formula & symmetry & case & lab value & functional & remark & result \\
\hline
K3PdH5 & P4/mbm & - & - & GGA-PBEsol & - & calculated widest gap near the Fermi level 2.855 eV; calculated gap between filled and empty levels 2.855 eV \\
CuLaS2 & P21/c, No. 14 & Sb_S defect (3-fold site), on 1 of 16 sublattice sites & - & r2SCAN+SOC & - & calculated widest gap near the Fermi level 1.107 eV; calculated gap between filled and empty levels 0.000 eV \\
Ag2TiF6 (silver hexafluorotitanate) & P-31m, No. 162 & Zn_Ag defect, on 1 of 6 sublattice sites & - & LDA+U & - & calculated widest gap near the Fermi level 2.112 eV; calculated gap between filled and empty levels 0.000 eV \\
CuC2N3 (copper(I) dicyanamide) & Cmcm, No. 63 & - & - & HISS & - & calculated widest gap near the Fermi level 3.988 eV; calculated gap between filled and empty levels 3.988 eV \\
AuKPRb & Amm2, No. 38 & - & - & HSE & - & calculated widest gap near the Fermi level 1.424 eV; calculated gap between filled and empty levels 1.424 eV \\
lithium niobate-type zinc metagermanate & - & Re_Ge defect, on 1 of 8 sublattice sites & - & HSE & doubtful & calculated widest gap near the Fermi level 1.970 eV \\
wolframite-type magnesium molybdate & P2/c, No. 13 & Sn_Mg defect, on 1 of 4 sublattice sites & undoped MgMoO4 (C2/m): band gap 4.97 eV (single crystal, optical absorption edge) & r²SCAN & - & calculated widest gap near the Fermi level 2.629 eV; calculated gap between filled and empty levels 0.047 eV \\
Ag2BaSSiTe3 & P1, No. 1 & S_Si[0] defect, 32 atoms/cell & - & DFT-LDA & doubtful & calculated widest gap near the Fermi level 0.281 eV \\
ordered In0.25Ga0.75P0.25As0.75 & P1, No. 1 & Be_Ga defect (next to 3 As and 1 P), on 1 of 12 sublattice sites & - & MVS & - & calculated widest gap near the Fermi level 1.807 eV; calculated gap between filled and empty levels 0.000 eV \\
C3N6Y2 & C2/m, No. 12 & Er_Y defect, 25% Er doping & - & HSE & doubtful & calculated widest gap near the Fermi level 3.531 eV \\
Cd4Zn2S5Se & P3m1 & neutral Cd vacancy (site 4 of 4), 36-atom cell & - & GGA-PBEsol & - & calculated widest gap near the Fermi level 0.839 eV; calculated gap between filled and empty levels 0.000 eV \\
Zn3Mo2O9 & P21/m & W substituting for Mo (site 1 of 2), 1 in 4 & - & SCAN0 & - & calculated widest gap near the Fermi level 5.478 eV; calculated gap between filled and empty levels 5.478 eV \\